- VRuPt<sub>2</sub> (P4/mmm, No. 123): GGA-PBEsol magnetization M 0.06 μB/atom
- Ga<sub>2</sub>AlNP<sub>2</sub> (P3m1, No. 156): MS2 calculated energy gap 0.00 eV
- Al<sub>2</sub>CO (P-4m2, No. 115): B3LYP calculated energy gap 2.57 eV
- Cu<sub>6</sub>SnWSe<sub>4</sub>S<sub>4</sub> (Imm2, No. 44), +2.4% (010) biaxial strain, out-of-plane dimension fixed: DD-RSH-CAM calculated minimum direct band gap 1.794 eV
- Ag<sub>4</sub>InGaO<sub>8</sub> (I-4, No. 82): MACE-MPA-0 (machine-learned potential) (remark: doubtful: the cell and its end members may not have kept one structure) enthalpy of mixing ΔH<sub>mix</sub> from the I41/a end members Ag<sub>2</sub>InO<sub>4</sub> and Ag<sub>2</sub>GaO<sub>4</sub> 10.54 meV atom⁻¹
- ordered Mn<sub>2</sub>Ga<sub>0.5</sub>Al<sub>0.5</sub> (Cmmm, No. 65): HSEsol (remark: without LO-TO splitting) highest phonon wavenumber at q = 0 (without LO–TO splitting) 396 cm-1
- La<sub>2</sub>IrTe (R-3m, No. 166): BEEF-vdW bulk modulus 60 GPa
- Zr2GeN (P63/mmc): MS-PBEl volume 15.9 Å³/atom
- CoNi<sub>2</sub>Ga<sub>3</sub> (P4/mmm, No. 123), at 2 gigapascals: HSE calculated energy gap 0.00 eV
- BeZnB (F-43m, No. 216): GGA-PBEsol bulk modulus 143 GPa
- L21 NbNi<sub>2</sub>Ga: r²SCAN density 8.902 g/cm^3, mean nearest-neighbour distance 2.569 angstrom, length of lattice vector a 5.934 angstrom, average distance from the Nb site to its 8 nearest neighbors 2.569 angstrom [expt.: a = 5.958 Å (Cu2MnAl type)]
- Ba2Nb2O7 (C2/m): HSE volume 20.5 Å³/atom
- B<sub>2</sub>PAs (P-4m2, No. 115): GFN1-xTB (tight binding) lowest zone-centre optic mode frequency (negative when imaginary) 218.7 cm-1
- ordered Ga<sub>0.75</sub>Al<sub>0.25</sub>N (I-42m, No. 121), (001) biaxial strain, ε = -1.2%: DD-RSH-CAM calculated minimum direct band gap 4.157 eV [expt.: Ga0.75Al0.25N (alloy, P63mc): band gap 3.95 eV (film, 106 nm, 300 K, spectroscopic ellipsometry)]
- L12 Pt3In (Pm-3m): HISS N(E) within ~0.2 eV of E<sub>F</sub> 0.535 states/eV per atom, average Fermi velocity 5.300 10⁵ m/s
- AgAl (Cmme, No. 67): WC calculated energy gap 0.00 eV
- YNbN2 (R-3m): GGA-PBEsol bulk modulus 248 GPa
- MgCd2S3 (P-3m1), -1.5% biaxial strain in the (0001) plane: GGA-PBEsol lowest zone-centre optic mode frequency (negative when imaginary) 80.00 cm-1, direction-averaged lattice contribution to the thermal conductivity at 300 K 2.553 W/m-K, in-plane (⊥ c) lattice thermal conductivity at 300 K 2.637 W/m-K, c-axis lattice thermal conductivity at 300 K 2.386 W/m-K, lattice thermal conductivity (κ<sub>xx</sub> + κ<sub>yy</sub> + κ<sub>zz</sub>)/3 at 300 K with one isotope per element 2.564 W/m-K
- Na<sub>2</sub>CdGeSe<sub>4</sub> (I-42m, No. 121): PBEsol+D3 directionally averaged hole effective mass (harmonic mean) 0.930 m0
- Hg3Se2Te (Imm2): HSE formation energy per atom -0.29 eV per atom
- Mg<sub>3</sub>Zn<sub>3</sub>S<sub>2</sub>Te<sub>4</sub> (Cm, No. 8): r²SCAN mean nearest-neighbour (NN) distance of tellurium for a coordination number of 4 2.714 angstrom
- Ta<sub>3</sub>TiV<sub>2</sub>N<sub>6</sub> (P-6, No. 174): GGA-PBEsol (remark: without LO-TO splitting) highest phonon wavenumber at q = 0 (without LO–TO splitting) 710 cm-1
- Heusler ScCu<sub>2</sub>In: HSE lowest zone-centre optic mode frequency (negative when imaginary) 119.1 cm-1
- cesium silver iridium chloride (Cs2AgIrCl6) (Fm-3m, cubic): MACE-MPA-0 (machine-learned potential) formation energy per atom -1.21 eV per atom